| Compound | Space group | measured | Functional | Remark | Total magnetic moment per atom [μ_B/atom] |
|---|---|---|---|---|---|
| CoNi3 | No. 139 | CoNi3 (alloy, Fm-3m): saturation moment per atom 0.9625 μB (magnetic induction) | optB86b-vdW | - | 0.86 |
| HfFe2Pd9 | No. 164 | - | optPBE-vdW | not the ground state | 0.69 |